- Gd4BiSbO4 in P4/mmm, 1/1 SL: MACE-MPA-0 (machine-learned potential) Voigt–Reuss–Hill shear modulus 32.82 GPa, polycrystalline Young's modulus (Hill) 85.68 GPa, ν (Hill average) 0.305, longitudinal wave speed cL in a polycrystal 3.783 km/s, transverse elastic wave velocity in the polycrystal 2.003 km/s, θD^el 242.4 K
- YLuAg2Te4 in P-3m1, 1/1 SL: PET-OMat-S (machine-learned potential) Voigt–Reuss–Hill shear modulus 14.76 GPa, polycrystalline Young's modulus (Hill) 39.96 GPa, elastic tensor component C11 71.14 GPa, elastic tensor component C12 30.50 GPa, elastic tensor component C13 33.54 GPa, elastic tensor component C33 72.98 GPa
- Ca4Pt4ZnCd in Pmmn, 2/2 SL: PET-OMAD-S (machine-learned potential) Voigt–Reuss–Hill shear modulus 32.68 GPa, polycrystalline Young's modulus (Hill) 86.68 GPa, ν (Hill average) 0.326, longitudinal wave speed cL in a polycrystal 3.791 km/s, transverse elastic wave velocity in the polycrystal 1.926 km/s, θD^el 232.6 K
- Cr6CoRh in Pm-3, 1 + 1 superlattice: MACE-MPA-0 (machine-learned potential) Voigt–Reuss–Hill shear modulus 82.84 GPa, polycrystalline Young's modulus (Hill) 213.5 GPa, frequency of the highest optical mode at Γ in the computed cell 211.4 cm-1, ν (Hill average) 0.288, longitudinal wave speed cL in a polycrystal 5.831 km/s, transverse elastic wave velocity in the polycrystal 3.180 km/s
- SrAgBiSe3 in P2_1/m: SevenNet-0+D3(BJ) (machine-learned potential) Voigt–Reuss–Hill shear modulus 15.69 GPa, polycrystalline Young's modulus (Hill) 41.63 GPa, ν (Hill average) 0.327, longitudinal wave speed cL in a polycrystal 3.016 km/s, transverse elastic wave velocity in the polycrystal 1.529 km/s, θD^el 171.2 K
- BaSrO2 in P-6m2, 3/3 SL: DFT-HSE06 Voigt–Reuss–Hill shear modulus 36.95 GPa, polycrystalline Young's modulus (Hill) 96.17 GPa, ν (Hill average) 0.301, longitudinal wave speed cL in a polycrystal 4.762 km/s, transverse elastic wave velocity in the polycrystal 2.539 km/s, θD^el 318.7 K
- CaMgPb2P4 in I-4, 1 + 1 superlattice: PET-OMAD-S+D3(BJ) (machine-learned potential) Voigt–Reuss–Hill shear modulus 9.33 GPa, polycrystalline Young's modulus (Hill) 26.32 GPa, frequency of the highest optical mode at Γ in the computed cell 329.4 cm-1, ν (Hill average) 0.411, longitudinal wave speed cL in a polycrystal 3.668 km/s, transverse elastic wave velocity in the polycrystal 1.425 km/s
- AgInSe2 in Pmn21: PET-OMat-S (machine-learned potential) Voigt–Reuss–Hill shear modulus 12.25 GPa, polycrystalline Young's modulus (Hill) 33.40 GPa, ν (Hill average) 0.363, longitudinal wave speed cL in a polycrystal 3.253 km/s, transverse elastic wave velocity in the polycrystal 1.508 km/s, θD^el 164.0 K; vs experimental value: AgInSe2 (chalcopyrite, I-42d): Debye temperature = 138 K (single crystal); AgInSe2 (tetragonal chalcopyrite, I-42d): longitudinal speed of sound = 3.296 km/s (ceramic, ultrasonic resonance interference), transverse speed of sound = 1.515 km/s (ceramic, ultrasonic resonance interference)
- MoWB4 in R-3m, 2/2 SL: SevenNet-l3i5 (machine-learned potential) Voigt–Reuss–Hill shear modulus 127.7 GPa, polycrystalline Young's modulus (Hill) 339.1 GPa, elastic tensor component C11 481.2 GPa, elastic tensor component C12 234.6 GPa, elastic tensor component C13 232.9 GPa, elastic tensor component C33 612.8 GPa
- Mg2CoCd3 in R-3m: MACE-MPA-0 (machine-learned potential) Voigt–Reuss–Hill shear modulus 27.14 GPa, polycrystalline Young's modulus (Hill) 71.34 GPa, elastic tensor component C11 97.33 GPa, elastic tensor component C12 49.44 GPa, elastic tensor component C13 43.90 GPa, elastic tensor component C33 108.0 GPa
- CoNiIr4Si4 in P-3m1, 1 + 1 superlattice: MACE-MPA-0 (machine-learned potential) Voigt–Reuss–Hill shear modulus 80.58 GPa, polycrystalline Young's modulus (Hill) 213.9 GPa, elastic tensor component C11 311.9 GPa, elastic tensor component C12 165.2 GPa, elastic tensor component C13 133.6 GPa, elastic tensor component C33 369.0 GPa
- MgZrCo4 in F-43m: PET-OMat-S (machine-learned potential) Voigt–Reuss–Hill shear modulus 51.67 GPa, polycrystalline Young's modulus (Hill) 137.4 GPa, elastic tensor component C11 189.8 GPa, elastic tensor component C12 106.9 GPa, elastic tensor component C44 59.90 GPa, ν (Hill average) 0.330